Computed values

## ordered InP<sub>0.4</sub>As<sub>0.6</sub> [C2], Si substitutional on P (Si<sub>P</sub>), 1 in 6
HSE06 results
computed largest energy gap near the Fermi level: 0.622 eV
computed occupied-unoccupied gap: 0.000 eV
expt.: InP0.4As0.6 (alloy, F-43m): band gap 0.79 eV (film, 77 K, photoluminescence)

## Sr<sub>4</sub>GeS<sub>5</sub> [I4], neutral S-site vacancy (V<sub>S</sub>) (5-fold site), 40-atom cell
PBEsol results
remark: doubtful
computed largest energy gap near the Fermi level: 1.219 eV

## ordered Mg<sub>0.25</sub>Zn<sub>0.75</sub>Se [I-42m], Ag substitutional on Zn (Ag<sub>Zn</sub>) (site 1 of 2), 1 in 12
r2SCAN results
computed largest energy gap near the Fermi level: 1.864 eV
computed occupied-unoccupied gap: 0.000 eV

## LiVN<sub>2</sub> [I-42d], Ti substitutional on vanadium (Ti<sub>V</sub>), 1 in 10
AM05 results
computed largest energy gap near the Fermi level: 1.496 eV
computed occupied-unoccupied gap: 0.000 eV

## Mg2SiO4 [Cmc21], Sc substituting for Mg (4-fold site), 1 in 12
PBEsol results
remark: doubtful: the moment doesn't fit the electron count, so bands are partly filled on this k-mesh
computed largest energy gap near the Fermi level: 4.615 eV
computed occupied-unoccupied gap: 0.000 eV
expt.: undoped Mg2SiO4 (Pnma): optical gap 8.4 eV (optical absorption and reflectivity)

## K<sub>2</sub>CdGeO<sub>4</sub> [I-4], Ga substitutional on Ge (Ga<sub>Ge</sub>), 1 in 4
r2SCAN results
computed largest energy gap near the Fermi level: 2.703 eV
computed occupied-unoccupied gap: 0.000 eV

## InGa<sub>2</sub>Al<sub>3</sub>As<sub>6</sub> [R3], Sn substitutional on As (Sn<sub>As</sub>) (site 3 of 4), 1 in 24
HSE06 results
computed largest energy gap near the Fermi level: 1.270 eV
computed occupied-unoccupied gap: 0.000 eV

## Ag<sub>2</sub>Cd<sub>4</sub>Tl<sub>2</sub>S<sub>7</sub>Cl [Cm], close pair
HSE06 results
remark: doubtful
computed largest energy gap near the Fermi level: 0.869 eV

## Ca<sub>2</sub>Ta<sub>2</sub>O<sub>7</sub> [Fd-3m]
optB88-vdW results
computed largest energy gap near the Fermi level: 2.394 eV
computed occupied-unoccupied gap: 2.394 eV

## InGa<sub>3</sub>Al<sub>4</sub>As<sub>8</sub> [C2]
GW (G0W0 from r2SCAN) results
computed largest energy gap near the Fermi level: 1.730 eV
computed occupied-unoccupied gap: 1.730 eV

## ordered Ga<sub>0.75</sub>Al<sub>0.25</sub>As [P3m1]
GW (G0W0 from r2SCAN) results
computed largest energy gap near the Fermi level: 1.607 eV
computed occupied-unoccupied gap: 1.607 eV
expt.: Ga0.75Al0.25As (alloy, F-43m): band gap 1.81 eV (film, 300 K, direct, reflectivity)

## ScSe2, Ti substituting for Sc in a sheet, 1 in 12
HSE06 results
computed largest energy gap near the Fermi level: 1.226 eV
computed occupied-unoccupied gap: 1.226 eV
net spin magnetization integrated over the cell: 1 Bohr magnetons
highest spin magnetic moment among all atomic sites: 0.349 Bohr magnetons

## InAl<sub>3</sub>As<sub>2</sub>Sb<sub>2</sub> [Cmm2], neutral Sb antisite on the In site (Sb<sub>In</sub>), 32-atom cell
HSE06 results
computed largest energy gap near the Fermi level: 0.468 eV
computed occupied-unoccupied gap: 0.468 eV

## Ge3SSeTe [Cm, No. 8]
r2SCAN results
computed largest energy gap near the Fermi level: 0.421 eV
computed occupied-unoccupied gap: 0.421 eV

## Ga<sub>7</sub>P<sub>6</sub>As [R3], neutral Ga-site vacancy (V<sub>Ga</sub>) (site 2 of 3), 28-atom cell
r2SCAN+D3(BJ) results
computed largest energy gap near the Fermi level: 1.700 eV

## monoclinic Ba<sub>2</sub>TiO<sub>4</sub>, Rh substitutional on Ti (Rh<sub>Ti</sub>), 1 in 4
SCAN0 results
remark: doubtful
computed largest energy gap near the Fermi level: 3.158 eV

## RbLiCrO<sub>4</sub> [P6<sub>3</sub>]
HSE06 results
computed largest energy gap near the Fermi level: 4.400 eV
computed occupied-unoccupied gap: 4.400 eV

## InGaN2 [Amm2], Ge substituting for In (site 2 of 3), 1 in 8
HSE06 results
computed largest energy gap near the Fermi level: 1.261 eV
computed occupied-unoccupied gap: 0.000 eV
expt.: In0.5Ga0.5N (alloy, wurtzite, P63mc): band gap 1.75 eV (film, 295 K, optical absorption)

## Cd5Hg3Te8 [P-4], Zn substituting for Cd (site 2 of 4), 1 in 10
r2SCAN+SOC results
computed largest energy gap near the Fermi level: 0.280 eV
computed occupied-unoccupied gap: 0.280 eV

## α-AgAlO<sub>2</sub>, Pb substitutional on Al (Pb<sub>Al</sub>), 1 in 7
PBEsol+D3(BJ) results
computed largest energy gap near the Fermi level: 0.768 eV
computed occupied-unoccupied gap: 0.000 eV
expt.: undoped AgAlO2 (3-layer polytype, R-3m): band gap 3.2 eV (powder, diffuse reflectance)

## ScIn<sub>4</sub>AlN<sub>6</sub> [C2], neutral Sc antisite on the In site (Sc<sub>In</sub>) (site 4 of 4), 36-atom cell
HSE06 results
computed largest energy gap near the Fermi level: 2.211 eV
computed occupied-unoccupied gap: 2.211 eV

## MgBiO<sub>3</sub> [R-3], neutral interstitial Li (Li<sub>i</sub>), 70-atom cell
vdW-DF-cx results
computed largest energy gap near the Fermi level: 0.975 eV
computed occupied-unoccupied gap: 0.000 eV

## AgGaPtO<sub>4</sub> [Imma]
SOGGA11 results
computed largest energy gap near the Fermi level: 1.008 eV
computed occupied-unoccupied gap: 1.008 eV

## Sc<sub>2</sub>ZnO<sub>4</sub> [R3m]
LDA results
computed largest energy gap near the Fermi level: 3.551 eV
computed occupied-unoccupied gap: 3.551 eV

## In<sub>2</sub>S<sub>3</sub> [R-3c], Sb substitutional on S (Sb<sub>S</sub>), 1 in 24
HSE06 results
computed largest energy gap near the Fermi level: 0.661 eV
computed occupied-unoccupied gap: 0.661 eV
net spin magnetization integrated over the cell: 1 Bohr magnetons
highest spin magnetic moment among all atomic sites: 0.327 Bohr magnetons
expt.: undoped In2S3 (I41/amd): band gap 2.1 eV

## MgZnGa2Al2O8 [Imm2], neutral O vacancy (next to 2 Al, 1 Ga and 1 Mg), 28-atom cell
PBEsol results
computed largest energy gap near the Fermi level: 2.158 eV
computed occupied-unoccupied gap: 2.158 eV

## In3Ga3SeTe5 [Cm]
HSE06+D3(BJ) results
computed largest energy gap near the Fermi level: 1.294 eV
computed occupied-unoccupied gap: 1.294 eV

## NbCl2BrI [Immm], neutral Cu interstitial, 30-atom cell
vdW-DF-cx results
computed largest energy gap near the Fermi level: 0.811 eV
computed occupied-unoccupied gap: 0.000 eV

## RbK3Cu2As2 [Pm], neutral Rb vacancy, 32-atom cell
HSE06 results
computed largest energy gap near the Fermi level: 1.337 eV
computed occupied-unoccupied gap: 0.000 eV
highest spin magnetic moment among all atomic sites: 0.190 Bohr magnetons

## CaSnO3 [R-3], Lu substituting for Ca, 25% Lu
HSE06 results
computed largest energy gap near the Fermi level: 3.668 eV
computed occupied-unoccupied gap: 0.000 eV
expt.: undoped CaSnO3 (R-3): band gap 4.4 eV (powder, optical absorption)

## BeTe [F-43m]
BLYP results
computed largest energy gap near the Fermi level: 2.213 eV
computed occupied-unoccupied gap: 2.213 eV
expt.: band gap 2.8 eV

## MgCd<sub>3</sub>Zn<sub>4</sub>O<sub>8</sub> [Pm], Hg substitutional on Cd (Hg<sub>Cd</sub>) (site 3 of 3), 1 in 6
RS-DDH+SOC results
computed largest energy gap near the Fermi level: 2.099 eV
computed occupied-unoccupied gap: 2.099 eV